Simulation summary

PBE+D3(BJ) gives wurtzite AlN (P63mc) (-0.8% biaxial strain in the (10-10) plane) (remark: without LO-TO splitting) a highest optical phonon frequency at Γ of 735 cm^-1. In the lab, AlN (F-43m) shows a highest zone-centre phonon of 646 cm⁻¹ (film, infrared spectroscopic ellipsometry).
r²SCAN+rVV10 gives cubic AgPtMnGe (F$\bar{4}$3m) a density of states within about 0.2 eV of the Fermi energy of 0.310 states/eV per atom, an average Fermi velocity of 7.119 10⁵ m/s, a near-E$_F$ spin polarization of -2.13 % and a largest on-site spin moment of 4.078 μ_B.
DFT (LDA) predicts that orthorhombic CSi$_5$ (Imm2) (at 2 GPa) has a volume of 15.7 A^3/atom.
PET-OMAD-S (machine-learned potential) predicts that tetragonal InNaCs$_2$I$_6$ (P4/mmm) has a C11 of 30.90 GPa, a C12 of 5.54 GPa, a C13 of 4.10 GPa, a C33 of 15.90 GPa and a C44 of -13.09 GPa.
DFT (PBE) gives diamond cubic silicon (Fd$\bar{3}$m) a crystal density of 2.281 g/cm³, a ⟨d$_{NN}$⟩ of 2.368 Å, an a of 5.469 Å and a smallest separation between any silicon atom and another atom of 2.368 Å. When it is measured, the density is 2300 kg/m³ (cubic) and a = 5.43 Å (diamond, 300 K).
PBE+D3(BJ) gives rhombohedral ordered CuGaSe$_{1.5}$Te$_{0.5}$ (R3m) a volume of 22.5 A^3/atom.
DFT (PBEsol) predicts that Pd3Ga (Pm-3m) has a volume of 14.4 A^3/atom.
rev-vdW-DF2 gives trigonal PtSnVSe$_6$ (P3m1) a volume of 22.5 A^3/atom.
HSE06@PBE predicts that magnesite (magnesium carbonate) (R$\bar{3}$c) (+3% biaxial strain in the (0001) plane) has a calculated band gap of 7.12 eV.
HSE06@PBE gives M'-lutetium tantalate (+3% biaxial strain in the (001) plane) a calculated min. direct gap of 6.359 eV.
DFT (PBEsol) predicts that hexagonal RuMnAs (P$\bar{6}$2m) (-1.5% biaxial strain in the (0001) plane) has an a of 6.345 Å, a unit-cell parameter c of 3.635 Å, a crystal density of 9.077 g/cm³, a ⟨d$_{NN}$⟩ of 2.467 Å, a min. Ru–1NN distance of 2.395 Å and a longest Ru bond length in the first coordination shell of 2.441 Å. In experiments on unstrained RuMnAs (P-62m), a = 6.516, c = 3.614 Å (diffraction).
DFT (PBE) predicts that hexagonal perovskite rubidium nickel chloride (+2% uniaxial strain along [0001]) has a largest on-site spin moment of 1.490 μ_B, an energy difference ΔE with respect to the unstrained lattice of 1.238 meV/atom and a stress along the uniaxial loading direction (positive for tension) of 0.940 GPa. When unstrained RbNiCl3 (P63/mmc) is measured, the ordered moment is 1.3 μB (for Ni, extrapolated to 0 K, neutron diffraction).
PET-MAD-S 1.6+D3(BJ) (machine-learned potential) predicts that trigonal AlGa$_2$N$_3$ (P3m1) (-2.4% uniaxial strain along [11-20]) has a volume of 10.8 A^3/atom.
DFT (PBE) predicts that monoclinic Al$_2$Ga$_3$InP$_6$ (Pm) (+1.5% uniaxial strain along [010]) has a longest In bond length in the first coordination shell of 2.559 Å and an avg. transverse strain ε$_T$ of -0.351 %.
DFT (PBE) predicts that monoclinic CoTiLiNaO$_4$ (Cm) (+4.5% shear strain between [001] and [010]) has an energy difference ΔE with respect to the unstrained lattice of 2.506 meV/atom and a shear stress τ of 2.295 GPa.
DFT (PBEsol) predicts that delafossite silver indium oxide (R$\bar{3}$m) has a calculated band gap of 0.26 eV. When it is measured, the band gap is 1.92 eV (α, delafossite).
DFT (PBEsol) gives hexagonal PtSb (P6$_3$/mmc) (at 7.5 GPa) a calculated band gap of 0.00 eV. In the lab, PtSb (B8_1, P63/mmc) at ambient pressure shows a band gap of 0 eV (a metal, no gap).
DFT (PBE) predicts that tetragonal NbAlMg$_4$O$_8$ (I$\bar{4}$) has a formation energy of -2.71 eV/atom.
rev-vdW-DF2 predicts that trigonal MoSnTe$_4$ (P3m1) has a volume of 28.3 A^3/atom.
GFN1-xTB (tight binding) predicts that Ga3AlSbAs3 (Cm) (remark: without LO-TO splitting) has a highest optical phonon frequency at Γ of 316 cm^-1.
HSEsol predicts that H4MgO2Cl2 (C2/m) has a calculated band gap of 6.70 eV.
DFT (PBE) predicts that rhombohedral ordered Ta$_{1.5}$Nb$_{1.5}$Ge (R32) has a volume of 17.4 A^3/atom.
DFT (PBEsol) predicts that orthorhombic Ni$_3$PtGe$_4$ (Cmmm) has a longest Pt bond length in the first coordination shell of 3.074 Å.
PET-OMat-S (machine-learned potential) gives trigonal Ir$_2$Co (P$\bar{3}$m1) (+3% biaxial strain in the (0001) plane, other dimensions held) an energy difference ΔE with respect to the unstrained lattice of 47.60 meV/atom and a direction-averaged in-plane stress σ$_{ip}$ (positive for tension) of 17.58 GPa.
GW (G0W0 from LDA) predicts that tetragonal ZrO$_2$ (zirconium dioxide) (P4$_2$/nmc) has a calculated band gap of 5.71 eV. Experiment gives it a band gap of 5.8 eV (tetragonal).
PET-OMAD-S (machine-learned potential) predicts that orthorhombic ordered Mg$_{0.2}$Hg$_{0.6}$Zn$_{0.2}$Te (Imm2) (-1.5% biaxial strain in the (100) plane) has an energy difference ΔE with respect to the unstrained lattice of 2.898 meV/atom and a direction-averaged in-plane stress σ$_{ip}$ (positive for tension) of -0.941 GPa.
DFT (r2SCAN) predicts that a two-dimensional (2D) nanosheet of MoSe$_2$ (molybdenum diselenide) (+1.5% biaxial strain in its plane) has an energy difference ΔE with respect to the unstrained lattice of 6.130 meV/atom and an average in-plane stress (tensile positive) of 1.998 N/m.
rSCAN predicts that tetragonal PbGeSi$_{14}$ (P$\bar{4}$m2) (remark: doubtful: the gap is so narrow that the bands may be inverted) has a directionally averaged hole effective mass (harmonic mean) of 0.199 m_e.
DFT (LDA) predicts that CuIn (R-3m) (at 10 GPa) has a volume of 15.3 A^3/atom.
DFT (r2SCAN) predicts that monoclinic GeSi$_3$C$_3$Sn (Cm) has a formation energy of 0.22 eV/atom.
DFT (PBE) gives tetragonal HfLaN$_2$ (P4/mmm) (remark: doubtful: it includes the strain energy of another functional's geometry) a formation energy of -1.17 eV/atom.
DFT (PBEsol) predicts that orthorhombic CaF$_2$ (calcium fluoride) (Pmc2$_1$) has a lowest zone-centre optic mode frequency (negative when imaginary) of 105.8 cm^-1, an average electronic part of the relative permittivity of 2.309 and a directionally averaged long-wavelength refractive index of 1.519. Experiment gives CaF2 (fluorite, Fm-3m) an electronic permittivity of 2.05 (300 K, FT-IR reflectivity and transmittance with Lorentz fit). Experiment gives CaF2 (phase not stated) a refractive index of 1.434 (bulk value).